Computed values

crystal	symmetry	theory	remark	net spin moment [Bohr magnetons per atom]	measured
Ni<sub>2</sub>GaAs	Pmc2<sub>1</sub>	r2SCAN meta-GGA	-	0.00	-
Sc<sub>2</sub>MoC<sub>2</sub>N	P6<sub>3</sub>/mmc	r2SCAN meta-GGA	-	0.00	-
GeSi<sub>2</sub>O<sub>6</sub>	P4<sub>3</sub>2<sub>1</sub>2	r2SCAN meta-GGA	-	0.00	-
delafossite CuScO2	R-3m	r2SCAN+rVV10	-	0.00	-
FGT (Fe<sub>3</sub>GeTe<sub>2</sub>)	P6<sub>3</sub>/mmc	r2SCAN meta-GGA	the magnetic order is undecided	1.18	saturation moment per atom = 0.7391 μB (2 K, vibrating-sample magnetometry)
PdGeSe	Pca2<sub>1</sub>	r2SCAN+rVV10	-	0.00	-
Cu<sub>2</sub>SiO<sub>3</sub>	Pmmn	r2SCAN meta-GGA	-	0.00	-
AgZn<sub>2</sub>O(BO<sub>3</sub>)	Pbca	HSE06 hybrid DFT	-	0.00	-
YThB5	P21/c	r2SCAN meta-GGA	-	0.00	-
HoYRu<sub>2</sub>B<sub>4</sub>	Pmc2<sub>1</sub>	r2SCAN meta-GGA	4f moments left out	0.00	-
ZnO	Pnma	r2SCAN+rVV10	-	0.00	ZnO (P63mc): saturation moment per atom = 0.0045 μB (298 K, defect-induced, 480 nm sputtered oxygen-tuned film; thicker films diamagnetic, SQUID magnetometry)
Li<sub>2</sub>TaNbRh<sub>2</sub>In<sub>2</sub>	R3m	r2SCAN meta-GGA	-	0.00	-
NiGeO<sub>4</sub>	Cmmm	r2SCAN meta-GGA	-	0.00	-
rhombohedral perovskite lanthanum gallate	-	r2SCAN meta-GGA	-	0.00	-
calcium orthostannate (Ca<sub>2</sub>SnO<sub>4</sub>)	Pbam	r2SCAN+rVV10	-	0.00	-
orthorhombic beta-lithium aluminate	-	r2SCAN meta-GGA	-	0.00	-